Calculated properties

RhSrNaF₆ (space group P312, trigonal)
functional: r2SCAN
lowest optical phonon at the zone centre (negative if imaginary): 48.26 cm⁻¹
mean electronic relative permittivity: 2.274
long-wavelength refractive index (mean over directions): 1.508
birefringence (extraordinary less ordinary index): -0.002

Au₂AgTa₃ (space group C2/m, monoclinic)
functional: HSEsol
density of states within about 0.4 eV of the Fermi level: 0.562 states/eV per atom
shear modulus (Hill average): 81.59 GPa
Young's modulus (Hill average): 216.9 GPa
highest zone-centre vibration of the computed cell: 174.2 cm⁻¹
Poisson's ratio (Hill average): 0.329
longitudinal speed of sound in a polycrystal: 4.324 km/s

Al₄CuRu (space group P4/mcc, tetragonal)
functional: r2SCAN
remark: doubtful
bulk modulus: 114 GPa

Co₂NbB₄ (space group Immm, orthorhombic)
functional: PBEsol
bulk modulus: 309 GPa

Ca₂O₂Br₃ (space group C2/m, monoclinic)
functional: HSE06
volume: 26.5 Å³/atom

Li₂K₂TeSe (space group Pmc2₁, orthorhombic)
functional: optPBE-vdW
electron effective mass: 0.26 m_e

B4Al3NP6 (space group R3m)
functional: HISS
volume: 13.7 Å³/atom

ZrV3 (space group Fm-3m)
functional: PBEsol
bulk modulus: 155 GPa

WTa₂CO₂ (space group Amm2, orthorhombic)
functional: PET-MAD-S 1.6 (machine-learned potential)
remark: without LO-TO splitting
highest zone-center phonon: 595 cm-1

SnPb₄Se₃Te₂ (space group R3m, rhombohedral)
functional: optB88-vdW
volume: 32.7 Å³/atom

Cu₄InMg (space group F-43m, cubic)
functional: PBEsol
formation energy: -0.12 eV/atom

ZnMg₂Se₂Te (space group I-4m2, tetragonal)
functional: r2SCAN
volume: 27.3 Å³/atom

IrAsTe (space group P2₁3, cubic)
functional: PBEsol
static dielectric constant: 25.2

Pb2Zn4S5Se (space group R3m), on the lattice of Hg2Zn4S5Se
functional: HSE06
calculated smallest direct gap: 1.556 eV

SnCdLi₂Se₄ (space group I-42m, tetragonal)
functional: vdW-DF-cx
remark: without LO-TO splitting
highest zone-center phonon: 388 cm-1

NbC (space group Pm-3m)
functional: HSE06
volume: 13.8 Å³/atom
experiment: NbC (Fm-3m): volume 11.16 Å³/atom (diffraction)